PBEsol gives tetragonal Ni [I4/mmm, tetragonal] a net magnetization of 0.6 μ_B/atom. In experiments on Ni (Fm-3m), the saturation moment per atom is 0.616 μB.

SevenNet-0 (machine-learned potential) predicts that rhombohedral Hg1 Pb3 Se2 Te2 [R-3m, rhombohedral] has an average volume per atom of 31 Å³/atom.